DFT results

compound, symmetry, method, result, lab value
NdNi₂SbO₆, C2/m, r2SCAN+U+rVV10, D_calc 6.08 g cm⁻³; energy above the convex hull of competing phases 87 meV per atom, -
SnTaO₄, C2, r2SCAN+rVV10, D_calc 7.91 g cm⁻³; energy above the convex hull of competing phases 74 meV per atom; cohesive energy 6.38 eV atom⁻¹, -
Hg₂Ru₂O₇ pyrochlore, -, HSE06+D3, volume 12 Å^3/atom, "volume = 12.06 Å³/atom (293 K, diffraction)"
RhBF₆, P1̄, r2SCAN, volume 13 Å^3/atom, -
BaAu₃GaS₄, C2/m, r2SCAN, D_calc 6.87 g cm⁻³; energy above the convex hull of competing phases 129 meV per atom; cohesive energy 3.76 eV atom⁻¹, -
ZnScGaZrN₄, R3m, AFQMC on cohesion (against r2SCAN), AFQMC correction to the cohesive energy 0.06 eV atom⁻¹, -
Cr₃Co₃C, Fd3̄m, r2SCAN, volume 11 Å^3/atom, -
Ni2MnO2(BO3), Pbam, r2SCAN+U, volume 9 Å^3/atom, -